Calculated properties

Cr1 Ge1 Te3 (space group R3̄, No. 148), under biaxial strain of -2% in the (0001) plane by SevenNet-l3i5+D3(BJ) (machine-learned potential) → strain energy Es 5.757 meV/atom, average in-plane normal stress (+ tensile, − compressive) -1.776 GPa
Fe3 Ge1 (space group Pm3̄m, No. 221) by CHGNet 0.3.0 (machine-learned potential) → longitudinal sound velocity vl (polycrystalline) 3.943 km/s, transverse sound velocity vt of the polycrystalline aggregate 1.550 km/s, Debye temperature from elastic constants 230.6 K
Cd2 Mg1 S1 Se2 (space group Imm2, No. 44), under biaxial strain of -2.4% in the (001) plane by AM05 → theoretical Eg 1.22 eV
In1 P1, +1.2% shear, axes [110] and [001] by Vashishta (force field) → lowest zone-center optical phonon frequency (negative if imaginary) 319.3 cm⁻¹
monoclinic Cu₂SnS₃, under biaxial strain of -3% in the (001) plane by PW91 → atomic volume 20.1 A^3/atom; vs observed: unstrained Cu2SnS3 (Cc): volume 20.06 Å³/atom (293 K, diffraction)
Hf2 S1 Se3 (space group P3̄m1, No. 164) by PBE+D3(BJ) → lattice parameter a 3.686 angstrom, unit-cell parameter c 24.01 angstrom, mass per unit volume 7.356 g/cm3, average nearest-neighbor distance 2.623 angstrom
shandite Ni₃Sn₂S₂, under biaxial strain of -0.5% in the (101̄0) plane by PET-OMat-S (machine-learned potential) → atomic volume 16.6 A^3/atom; vs observed: unstrained Ni3Sn2S2 (R-3m): volume 16.19 Å³/atom (diffraction)
Al2 Ga1 In1 Sb4 (space group P1, No. 1), P1 ordering, 58% unlike pairs by DFT-LDA (remark: doubtful: it includes the strain energy of another functional's geometry) → formation energy per atom -0.10 eV per atom
Mo2 Ru1 Si6 (space group P3̄m1, No. 164) by MACE-MPA-0 (machine-learned potential) → elastic stiffness coefficient c11 156.0 GPa, elastic stiffness coefficient c12 148.5 GPa, elastic stiffness coefficient c13 99.13 GPa, elastic stiffness coefficient c33 300.5 GPa, elastic stiffness coefficient c44 124.1 GPa
Pb2ScTaO6 (space group P4/mmm) by DFT-LDA → mass per unit volume 9.397 g/cm3, average nearest-neighbor distance 2.123 angstrom, lattice parameter a 4.009 angstrom, unit-cell parameter c 8.094 angstrom, mean Sc-site bond distance (CN = 6) 2.035 angstrom
CrIr3 (space group Pm-3m) by DFT-LDA → total magnetic moment per atom 0.26 μB/atom
Ag (space group I4/mmm, No. 139) by DFT-LDA → electronic DOS in a window of about ±0.2 eV centered on the Fermi energy 0.266 states/eV per atom, ⟨vF⟩ 14.11 10⁵ m/s